{"formula": "ScTi2N3", "sg": "P-3m1, trigonal", "case": "on the lattice of ScHf2N3", "xc": "HSE06", "theoretical VBM–CBM gap [eV]": 0.00}
{"formula": "KRuF6", "sg": "P312", "xc": "DD-RSH-CAM", "largest local magnetic moment (spin contribution) [Bohr magnetons]": 2.142}
{"formula": "MgNiP", "sg": "P4/nmm", "xc": "r2SCAN", "K_0 [GPa]": 117}
{"formula": "Ba2ZrSnO6", "sg": "R-3, rhombohedral", "xc": "SevenNet-0 (machine-learned potential)", "remark": "doubtful", "enthalpy of mixing ΔH_mix from the R-3c end members BaSnO3 and BaZrO3 [meV atom⁻¹]": -30.12}
{"formula": "BaWAs3", "sg": "C2/m, monoclinic", "case": "at 1.5 GPa", "xc": "HSE06", "density of electronic states g(E) within roughly 0.2 eV on either side of the Fermi level [states/eV per atom]": 0.248}
{"formula": "Hf2GaN", "sg": "P6_3/mmc, hexagonal", "xc": "PET-OMat-S (machine-learned potential)", "lowest q = 0 optical phonon frequency ν_opt (minus sign if imaginary) [1/cm]": 54.72}
{"formula": "ZrLiAg", "sg": "P4/nmm, tetragonal", "xc": "PBEsol", "density of electronic states g(E) within roughly 0.2 eV on either side of the Fermi level [states/eV per atom]": 0.442, "ħω_p (directional average) [eV]": 3.369, "ω_p (basal plane) [eV]": 3.265, "bare c-axis plasma frequency ω_p,c [eV]": 3.568, "direction-averaged ρλ [10⁻¹⁶ Ω m²]": 21.57, "ab-plane ρ × λ [10⁻¹⁶ Ω m²]": 23.61}
{"formula": "Hg2SnTe2Se2", "sg": "P2", "case": "at 6 GPa", "xc": "TASK", "theoretical smallest valence-to-conduction band gap at the same k-point [eV]": 0.777}
{"formula": "LuScZnIn", "sg": "I4/mmm", "case": "+3% biaxial strain in the (110) plane", "xc": "LDA+SOC", "density of electronic states g(E) within roughly 0.2 eV on either side of the Fermi level [states/eV per atom]": 0.799}
{"formula": "ZrScAg2Ga2", "sg": "C2/m", "xc": "r2SCAN", "density of electronic states g(E) within roughly 0.4 eV on either side of the Fermi level [states/eV per atom]": 0.632, "max. Γ phonon freq. (computed cell) [1/cm]": 241.6, "enthalpy of mixing ΔH_mix from the P63/mmc end members ScAgGa and ZrAgGa [meV atom⁻¹]": 2.555}
{"formula": "HfTiSi2O8", "sg": "C222, orthorhombic", "case": "-2.25% uniaxial strain along [010]", "xc": "r2SCAN", "lowest q = 0 optical phonon frequency ν_opt (minus sign if imaginary) [1/cm]": 122.2}
{"formula": "ordered W0.5Mo0.5Pt", "sg": "I4/mmm, tetragonal", "xc": "PBEsol", "lowest q = 0 optical phonon frequency ν_opt (minus sign if imaginary) [1/cm]": 88.22, "phonon resistivity ρ_ph perpendicular to c at T = 300 K [μΩ cm]": 27.74, "phonon contribution to the c-axis resistivity at 300 K [μΩ cm]": 21.57, "electron-phonon coupling parameter": 0.507, "electronic mean free path at T = 300 K [nm]": 5.023}
{"formula": "Cd2SnS2Se", "sg": "P3m1, trigonal", "case": "on the lattice of Pb2SnS2Se", "xc": "LDA", "remark": "doubtful: a control may not isolate what it is meant to, or may not be quite as described; without LO-TO splitting", "top zone-centre optical mode [1/cm]": 201}
{"formula": "LaLu2F3At6", "sg": "Cm, monoclinic", "xc": "rVV10", "theoretical smallest valence-to-conduction band gap at the same k-point [eV]": 2.033}
{"formula": "K2NaP", "sg": "F-43m, cubic", "xc": "PBEsol on HSE06 bands + SOC", "electron mobility averaged over all directions at 300 K [cm² V⁻¹ s⁻¹]": 167.7}
{"formula": "HgCu4", "sg": "I4/m, tetragonal", "xc": "PET-OMat-S (machine-learned potential)", "atomic volume [Å³/atom]": 13.8}
{"formula": "PbMg3Se2Te2", "sg": "Amm2", "xc": "AK13", "electron band mass [m0]": 0.99}
{"formula": "BeZn5SSe5", "sg": "Pm, monoclinic", "case": "at 1.5 GPa", "xc": "r2SCAN", "atomic volume [Å³/atom]": 20.8}
{"formula": "manganese orthovanadate", "sg": "P-1, triclinic", "case": "on the lattice of Zn3V2O8", "xc": "MS0", "largest local magnetic moment (spin contribution) [Bohr magnetons]": 4.418, "experiment": "unstrained Mn3V2O8 (Cmce): ordered moment = 4 μB (for Mn, 3.04 K, neutron powder diffraction)"}
{"formula": "ordered Ge0.125Si0.875C", "sg": "R3m, rhombohedral", "xc": "PET-OMat-S+D3(BJ) (machine-learned potential)", "single-crystal elastic constant C44 [GPa]": 156.0, "ν (Hill average)": 0.170, "H_V (empirical estimate) [GPa]": 27.52, "longitudinal sound velocity v_l (polycrystalline) [km/s]": 11.25, "transverse sound velocity v_t of the polycrystalline aggregate [km/s]": 7.091, "elastic-constant Debye temperature T_D [K]": 1062}
{"formula": "Sc2BiSb5S12", "sg": "P1", "xc": "PBEsol", "E_f [eV/atom]": -0.67}
{"formula": "NbFe2Ni", "sg": "P4/mmm, tetragonal", "case": "at 2.5 GPa", "xc": "PBEsol", "theoretical VBM–CBM gap [eV]": 0.00}
{"formula": "BaSrZnAsSb", "sg": "Pm, monoclinic", "xc": "rev-vdW-DF2", "atomic volume [Å³/atom]": 33.5}
{"formula": "Ti6Al2O", "sg": "P-3m1, trigonal", "xc": "MACE-MPA-0 (machine-learned potential)", "lowest q = 0 optical phonon frequency ν_opt (minus sign if imaginary) [1/cm]": 112.3}
{"formula": "CoCu4In", "sg": "F-43m, cubic", "xc": "GAM", "remark": "not the ground state", "density of electronic states g(E) within roughly 0.2 eV on either side of the Fermi level [states/eV per atom]": 1.131, "spin polarization near E_F [%]": -62.93, "largest local magnetic moment (spin contribution) [Bohr magnetons]": 1.800}
{"formula": "ZrTiPd", "sg": "P4/nmm, tetragonal", "case": "+1.6% biaxial strain in the (001) plane", "xc": "r2SCAN", "cell length a [Å]": 3.246, "c-axis length [Å]": 10.33, "theoretical density [g/cm^3]": 7.493, "avg. NN distance r_NN [Å]": 2.798, "shortest center-to-vertex distance in the Zr coordination polyhedron [Å]": 2.911, "longest center-to-vertex distance in the Zr coordination polyhedron [Å]": 3.291}
{"formula": "ordered Na0.25Li1.75O", "sg": "Imm2, orthorhombic", "xc": "HISS", "electron band mass [m0]": 0.57}
{"formula": "VFeCoSi", "sg": "F-43m, cubic", "xc": "PBEsol", "theoretical density [g/cm^3]": 7.384, "avg. NN distance r_NN [Å]": 2.419, "cell length a [Å]": 5.586, "average distance from the V site to its 8 nearest neighbors [Å]": 2.419}
{"formula": "YScSi2O7", "sg": "C2, monoclinic", "xc": "PET-OMAD-S (machine-learned potential)", "transverse sound velocity v_t of the polycrystalline aggregate [km/s]": 4.018, "elastic-constant Debye temperature T_D [K]": 583.0}
{"formula": "MgGaScSe2Te2", "sg": "C2", "xc": "HSE06", "theoretical VBM–CBM gap [eV]": 1.67}
{"formula": "SnGe", "sg": "P-6m2", "case": "+0.75% uniaxial strain along [0001]", "xc": "r2SCAN+SOC", "atomic volume [Å³/atom]": 28.9}
{"formula": "SnPbSi6", "sg": "P-42m, tetragonal", "xc": "PET-OMAD-S (machine-learned potential)", "atomic volume [Å³/atom]": 23.7}